Crystal; Symmetry; observed; Theory; Mean atomic volume [A^3/atom]
CaMgGeO4; Pnma; -; r²SCAN+rVV10; 12.7
Ag₂CdSiSe₂S₂; C2, #5; -; r²SCAN+rVV10; 23.4
SiBr₂F₂; C2/c, #15; -; r²SCAN+rVV10; 23.9
InGeSe₃; P-31m, #162; -; rev-vdW-DF2; 25.9
Pb₁₆MnTi₁₅O₄₈; Fm-3m, #225; -; r²SCANh; 12.2
HgCd3Se4; P-43m; -; HSE06; 29.1
LiHg₂AlTe₄; Pmn2₁, #31; -; r²SCAN+rVV10; 32.1
CaPdBi; Pnma, #62; -; r²SCAN+rVV10; 23.8
NaYbSe₂; R-3m, #166; volume 24.67 Å³/atom (298 K, diffraction); r²SCAN+rVV10; 24.6
Ca₃Ni₄Si₄; I-43m, #217; -; r²SCAN; 16.6
TiTaRu₂; Fm-3m, #225; -; r²SCAN; 15.1
Y₅Pt₂; C2/c, #15; -; r²SCAN; 27.3